Crystal	Symmetry	Case	Theory	Remark	Magnetic moment per atom [μ_B/atom]	expt.
CrZn₄	-	thin film exposing the (110) face, ~13 Å slab cut parallel to {210} of the cubic parent structure, with Cu occupying the outermost Zn sites	r2SCAN meta-GGA	-	0.80	-
TaMoSi	-	(010) film, about 12 Å thick ({100} on the underlying tetragonal axes), with Ti for the outermost Ta	r2SCAN meta-GGA	-	0.19	-
mu-W₆Fe₇(10-11) slab	-	4.0 Å thick	PBEsol+SOC	-	0.98	-
Fe₄RuCoAl₆	Cmmm	-	DFT (PBEsol)	-	0.26	-
BaMoF6	-	(11-20) film, about 11 Å thick (on the ordered crystal's own axes), with Cl for the outermost F	HSE06 hybrid DFT	-	0.25	-
Rh₄Co(001) slab	C2/m	5.6 Å thick	DFT (PBEsol)	-	0.46	-
FeRu₃Ga₂	Amm2	-	HSE06 hybrid DFT	-	0.72	-
Cs₂NaCrF₆(110) slab	Fm-3m	12.2 Å thick	DFT (PBEsol)	-	0.30	-
HoAu2	I4/mmm	-	HISS	-	1.36	-
Hf5MoFe4	P4/mmm	(110) surface, 6.6 Å film	HSE06 hybrid DFT	-	0.72	-
ThCr2Si2-type TbFe2Ge2	I4/mmm	-	HSE06 hybrid DFT	doubtful: the run may have ended in a false, metastable or unconverged electronic or spin state	2.26	saturation moment per atom 1.7 μB (in a saturating field, along c, 2 K, SQUID magnetisation at 70 kOe)
BaTiNiAs₂(100) slab	I-4m2	8.0 Å thick	r2SCAN meta-GGA	-	0.16	-
Ba2LaRuO6	Fm-3m	-	r2SCAN meta-GGA	not the ground state	0.30	-
Cr3Al4	I4/mmm	(100) surface, 7.5 Å film	AM05	doubtful	0.54	-
D019 Fe₃Ga(10-10) slab	P6₃/mmc	8.8 Å thick	r2SCAN meta-GGA	-	1.86	-
HfCr3Zn2N2	Cm	-	HSE06 hybrid DFT	-	0.97	-
CaPuO4	R-3m	(11-20) surface, 7.7 Å film	r2SCAN meta-GGA	-	0.33	-
KMnCl₃	P4/mbm	-	WC	not the ground state	1.00	-
CsUAuSe₃	Cmcm	-	r2SCAN meta-GGA	-	0.33	-
NiCu₃(11-20) slab	P-6m2	5.0 Å thick	DFT-LDA	-	0.08	-
FeCo₃Ni₂(11-20) slab	P3m1	4.9 Å thick	HSE06 hybrid DFT	-	1.81	-
MnPt₂Zn₈(010) slab	Immm	10.5 Å thick	r2SCAN meta-GGA	not the ground state	0.35	-
MgMnSi(100) slab	P4/nmm	9.5 Å thick	DFT-LDA	-	0.58	-
Fe₅O₈(110) slab	C2/m	4.8 Å thick	HISS	-	1.69	-